Re1 S2 Se2 Ta1 in #187
functional: LDA
density of states within about 0.2 eV of the Fermi level: 0.741 states/eV per atom
largest spin moment on one atom: 0.000 μB

intermetallic MgLi2 in #227, +1% biaxial strain in the (001) plane
functional: MEAM (force field)
lowest optical phonon at the zone centre (negative if imaginary): -32.27 cm⁻¹

As1 Cl1 Ti1 in #156
functional: LDA
lowest optical phonon at the zone centre (negative if imaginary): 153.8 cm⁻¹

intermetallic RhAl2 in #225, on the lattice of PtAl2
functional: WC
calculated band gap: 0.0 eV

intermetallic CoFe in #129
functional: PBEsol
lattice constant a: 2.433 Å
lattice constant c: 7.297 Å
density: 8.825 g/cm³
mean distance to the nearest neighbour: 2.417 Å
lab value: CoFe (wairauite, Pm-3m): density 8.2 g/cm³

ordered GaSe0.25S0.75 in #156, -2.4% biaxial strain in the (0001) plane
functional: r²SCAN+D3(BJ)
volume: 22 Å³/atom

BaCoCO2 in P4/mmm
functional: CHGNet 0.3.0 (machine-learned potential)
volume: 13 Å³/atom

cubic spinel zinc indate, -1% biaxial strain in the (001) plane
functional: HSE06@PBE
calculated smallest direct gap: 2.673 eV

platinum
functional: PBEsol
bulk modulus: 291 GPa
lab value: bulk modulus 275.3 GPa

Ge1 Si1 W1 in #107, -0.75% biaxial strain in the (001) plane
functional: PBE
density of states within about 0.2 eV of the Fermi level: 0.187 states/eV per atom
mean Fermi velocity: 4.770 10⁵ m/s
energy relative to the unstrained cell: 2.277 meV/atom
mean in-plane stress, positive in tension: -3.417 GPa

ordered GeSe0.75S0.25 in #2
functional: LDA
hole mass (harmonic mean over directions): 0.309 m_e
energy relative to the Pm order: -0.371 meV/atom

HfMoO5 in I4mm
functional: CHGNet 0.3.0 (machine-learned potential)
volume: 19 Å³/atom

lonsdaleite (carbon) in #194, -1% biaxial strain in the (0001) plane
functional: LDA
hole mass (harmonic mean over directions): 0.461 m_e
lab value: unstrained C (diamond, Fd-3m): hole mass 1.1 m_e (300 K)

Hg1 Pb1 Se1 Te1 in #160
functional: LDA
remark: without LO-TO splitting
highest zone-center phonon frequency: 136 cm-1

manganous sulfide in #194
functional: WC
largest spin moment on one atom: 3.839 μB
lab value: MnS (α, Fm-3m): ordered moment 5 μB (for Mn, low temperature, neutron diffraction)

GeTi2O6 in C2
functional: PBEsol
remark: doubtful: it includes the strain energy of another functional's geometry
formation energy: -2.5 eV/atom

mitrofanovite Pt3Te4
functional: r²SCAN+rVV10
volume: 24 Å³/atom
lab value: volume 23.21 Å³/atom (diffraction)

W3ZrSe8 (tungsten zirconium selenide) in #25, -1% uniaxial strain along [001]
functional: PBE+D3(BJ)
longest distance from Se to its first shell of neighbours: 2.669 Å
mean transverse strain: 0.182 %

Ge1 Sb2 Se4, sheet, +3.6% biaxial strain in its plane
functional: LDA
remark: doubtful
work function: 5.4 eV

Al2SeS in P-3m1
functional: HSE06@PBE
calculated band gap: 2.0 eV

diniobium pentoxide in #65
functional: MACE-MPA-0 (machine-learned potential)
lowest optical phonon at the zone centre (negative if imaginary): -222.9 cm⁻¹

Zr10Al3Sb3 (zirconium aluminum antimonide) in #189, +1.2% biaxial strain in the (0001) plane
functional: SevenNet-l3i5 (machine-learned potential)
energy relative to the unstrained cell: 3.200 meV/atom
mean in-plane stress, positive in tension: 1.915 GPa

PbHg4S5 (lead mercury sulfide) in #44
functional: PBE+D3
mean electron effective mass: 0.54 m_e

intermetallic MnCoPd3Fe3 in #25
functional: PW91
density of states within about 0.2 eV of the Fermi level: 0.892 states/eV per atom
spin polarisation near the Fermi level: -65.82 %
largest spin moment on one atom: 3.681 μB

Ge2 S5 Sb1 Sc1 in #156
functional: r²SCAN+rVV10
remark: doubtful
mean electron effective mass: 0.82 m_e

SnCdSeTe in P4/mmm
functional: PET-OMAD-S (machine-learned potential)
shear modulus (Hill average): 24.61 GPa
Young's modulus (Hill average): 64.03 GPa
elastic constant C11: 77.96 GPa
elastic constant C12: 51.31 GPa
elastic constant C13: 24.21 GPa
elastic constant C33: 128.7 GPa

intermetallic MnCoNiAl in #99
functional: PBEsol
volume: 12 Å³/atom

osmium sesquisilicide in #60, +3% biaxial strain in the (001) plane, other dimensions held
functional: PBEsol
calculated band gap: 1.1 eV
lab value: unstrained Os2Si3 (orthorhombic, Pbcn): band gap 2.3 eV

LuAu2In in Fm-3m
functional: PBE
volume: 21 Å³/atom
lab value: volume 19.84 Å³/atom (diffraction)

calcium difluoride in #136, at 2.5 GPa
functional: PET-OMAD-S+D3(BJ) (machine-learned potential)
remark: without LO-TO splitting
highest zone-center phonon frequency: 461 cm-1
lab value: CaF2 (fluorite, Fm-3m) at ambient pressure: highest zone-centre phonon 323 cm⁻¹ (single crystal, 300 K, Raman spectroscopy)

L12 scandium trialuminide in #221
functional: PBE
volume: 17 Å³/atom

In1 Li1 Se1 Te1 in #156
functional: HSE06
calculated band gap: 0.9 eV